Computed values

Sn2HfSiO8 (I-4m2) by GGA-PBEsol → calculated electronic band gap 2.4 eV
Sc2PbS4 (R-3m) by HSE → calculated electronic band gap 1.7 eV
InAgAuSn (I-4m2) by HSE (remark: without LO-TO splitting) → highest Γ-point phonon frequency 136 cm⁻¹
sudovikovite (PtSe2) by rVV10 → average volume per atom 22 A^3/atom [measured: volume = 20.18 Å³/atom (diffraction)]
ordered SnS0.5Se0.5Te (P3m1), +1% (0001) biaxial strain by HSE06+D3(BJ) → E_strain 1.649 meV per atom, average of the two in-plane principal stresses (tension taken as positive) 1.030 GPa
Zn2Pb3S5 (R-3m) by GGA-PBEsol → lowest zone-centre optic mode frequency (negative when imaginary) 25.66 cm⁻¹
Bi3AsTe6 (R3m) by MACE-MPA-0+D3(BJ) (machine-learned potential) → heat of formation -0.2 eV/atom
KNa2TlBrCl3 (Pm), -1.5% biaxial strain in the (001) plane by HSE → lattice parameter along the a axis 7.324 angstrom, unit cell dimension b 4.233 angstrom, unit cell dimension c 7.693 angstrom, D_calc 3.490 g/cc, average distance from each atom to its closest neighbor 2.946 angstrom, shortest center-to-vertex distance in the Br coordination polyhedron 2.977 angstrom
PbB2SnO6 (R-3) by AK13 → harmonic average of the effective mass of holes over crystal directions 2.167 m₀
TlZr4Sc (Cmmm) by r²SCAN → calculated electronic band gap 0.0 eV
CuNi2Ta (P4/mmm) by EAM (force field) → lowest zone-centre optic mode frequency (negative when imaginary) 128.6 cm⁻¹
Al4GeO8 (C2/m), uniaxially strained by +2% along [100], zero transverse strain by r²SCAN → E_strain 2.882 meV per atom, σ (uniaxial, tension positive) 4.628 GPa
AlTlCu2S3Se (P1) by PET-MAD-S 1.6 (machine-learned potential) → average volume per atom 21 A^3/atom
RuRh4Al5 (P4/mmm), on the lattice of RuCo4Al5 by GGA-PBEsol → phonon-limited in-plane resistivity ρ_ab at room temperature 3.946 μΩ-cm, ρ_ph(300 K) along c 3.609 μΩ-cm, electron-phonon coupling constant λ 0.091, mean free path l_e of conduction electrons at room temperature 59.36 nm
In5CuBa (P4/mmm) by GGA-PBEsol → D_calc 7.235 g/cc, average distance from each atom to its closest neighbor 2.969 angstrom, lattice parameter along the a axis 4.782 angstrom, unit cell dimension c 7.778 angstrom, average of the 8 shortest interatomic distances from the Cu site 2.804 angstrom
KAuC2 (P42/mmc) by r2SCAN+D4 → average volume per atom 24 A^3/atom
Zn4NiY (R3m) by HSE → heat of formation -0.3 eV/atom
wurtz-stannite CdCu2SiSe4, ε_[010] = +1%, uniaxial by GGA-PBEsol (remark: without LO-TO splitting) → highest Γ-point phonon frequency 403 cm⁻¹
Cs2Mg2PAs (P4mm) by GGA-PBEsol → bulk modulus K 22 GPa
SnPd5Y (P4/mmm) by WC → heat of formation -0.7 eV/atom
In2MgSiO6 (R-3) by GGA-PBEsol → ε_∞ (isotropic average) 4.351, static refractive index n(0) averaged over directions 2.086, optical anisotropy Δn (n_e − n_o) -0.056
Sr2BaO3 (Cmcm) by GGA-PBEsol → modulus of rigidity (Hill average) 39.84 GPa, modulus of elasticity (Hill average) 103.0 GPa, highest Γ-point phonon frequency of the simulation cell 457.5 cm⁻¹, E_mix (ref. BaO and SrO, both P63/mmc) 16.11 meV per atom, VRH Poisson's ratio 0.293, longitudinal sound speed in the polycrystalline material 4.904 km s⁻¹
LiYLa4S8 (I-4) by MACE-MPA-0 (machine-learned potential) → average volume per atom 23 A^3/atom
ZrCdAg2S4 (I-42m), -0.5% (100) biaxial strain by r²SCAN → E_strain 0.136 meV per atom, average of the two in-plane principal stresses (tension taken as positive) -0.177 GPa
MgLi2Cl2Br2 (Cmmm) by r²SCAN → lattice parameter along the a axis 7.406 angstrom, unit cell dimension b 10.86 angstrom, unit cell dimension c 3.744 angstrom, D_calc 2.966 g/cc, average distance from each atom to its closest neighbor 2.587 angstrom
OsCuLa2Si6 (Amm2) by DFT-LDA → density of states within about 0.4 eV of the Fermi energy 0.341 states/eV per atom
BaCu2O2 (I41/amd), +1.5% shear strain between [100] and [001] by PET-OMat-S (machine-learned potential) (remark: without LO-TO splitting) → highest Γ-point phonon frequency 594 cm⁻¹
AlGaPdRu (F-43m) by HSE03 → calculated electronic band gap 0.0 eV
Ge2Si (Imm2) by HSE → calculated electronic band gap 1.1 eV
BaGe2Te3 (P-3m1) by PET-OMAD-S (machine-learned potential) → modulus of rigidity (Hill average) 23.94 GPa, modulus of elasticity (Hill average) 60.06 GPa, elastic stiffness coefficient c11 68.05 GPa, elastic stiffness coefficient c12 14.89 GPa, elastic stiffness coefficient c13 35.09 GPa, elastic stiffness coefficient c33 64.78 GPa
Al2B5N6P (R3m), +3% biaxial strain in (0001), no Poisson relaxation by GGA-PBEsol → calculated electronic band gap 0.0 eV
TiYB4 (Pmmm) by GGA-PBEsol → bulk modulus K 207 GPa